[SG4] Ag1 As1 Cu2 Te4 (I-42m): volume = 27.1 Å³ per atom
[r2SCAN+D3(BJ)] Ca3Fe2O5Br2 (I4/mmm), -3% biaxial strain in the (001) plane: volume = 15.1 Å³ per atom
[PET-OMat-S (machine-learned potential)] B2 Mn1 (R-3m): volume = 7.6 Å³ per atom; vs measured: B2 Mn1 (P6/mmm): volume 7.92 Å³/atom (diffraction)
[GGA-PBEsol] B4 U1 W1 (Cmmm), +1% (001) biaxial strain: volume = 10.3 Å³ per atom
[r²SCAN] Ba3C (Cmme): volume = 41.8 Å³ per atom
[r2SCAN+rVV10] SnPbSeTe (P4/nmm), +1.5% biaxial strain in the (001) plane: volume = 31.3 Å³ per atom
[HISS] Ge1 Rh4 Sc2 Sn1 (P4/nmm): volume = 15.3 Å³ per atom
[r2SCAN+rVV10] NbMoTe4 (P-3m1): volume = 26.5 Å³ per atom
[GGA-PBEsol] Na2 Nb2 S1 Se3 (P3m1): volume = 19.3 Å³ per atom
[GGA-PBEsol] SnSiO3 (R3m): volume = 10.0 Å³ per atom
[r²SCAN] Al1 Co1 Cr3 Se8 Zn1 (R3m) (remark: not the ground state): volume = 20.8 Å³ per atom
[MACE-MPA-0+D3(BJ) (machine-learned potential)] Ba4 O9 Ta2 (P6₃/m), pressure: 8 GPa: volume = 16.5 Å³ per atom; vs measured: Ba4 O9 Ta2 (P63/m) at ambient pressure: volume 17.83 Å³/atom (diffraction)
[HSE] Ba1 Cr2 O5 (Pmmn): volume = 14.2 Å³ per atom
[SOGGA] Al1 Au2 Zr1 (P6₃/mmc), -1.6% (0001) biaxial strain: volume = 17.6 Å³ per atom
[rVV10] C₄H₆I₂N₂Zn (Cmcm), pressure: 2 GPa: volume = 14.7 Å³ per atom; vs measured: C4H6I2N2Zn (Cmcm) at ambient pressure: volume 17.37 Å³/atom (220 K, diffraction)
[MACE-MPA-0 (machine-learned potential)] Bi2 F1 In1 O4 (C2/m), +0.8% (001) biaxial strain: volume = 14.7 Å³ per atom
[r2SCAN+rVV10] PtMo2Se2Te4 (P-6m2): volume = 25.4 Å³ per atom
[r²SCAN] Cu2 Fe1 Ni4 (C2/m): volume = 10.9 Å³ per atom
[r2SCAN+D3(BJ)] NbI5 (P-1), at 2 GPa: volume = 35.0 Å³ per atom; vs measured: NbI5 (P-1) at ambient pressure: volume 37.95 Å³/atom (diffraction)
[N12] AgAl2S4 (P-42m), +1% biaxial strain in the (001) plane: volume = 21.6 Å³ per atom
[r²SCAN] Al1 Cu3 Ni3 Ru1 (R3m): volume = 11.6 Å³ per atom
[GGA-PBEsol] B1 Ga2 In1 P4 (Imm2): volume = 19.0 Å³ per atom
[MACE-MPA-0 (machine-learned potential)] CsYbO2 (R-3m) (remark: doubtful: it relaxed to a cell whose proportions differ from the given one's by over 8%): volume = 19.3 Å³ per atom
[GGA-PBEsol] Cd4Be3S6Se (R3m): volume = 20.4 Å³ per atom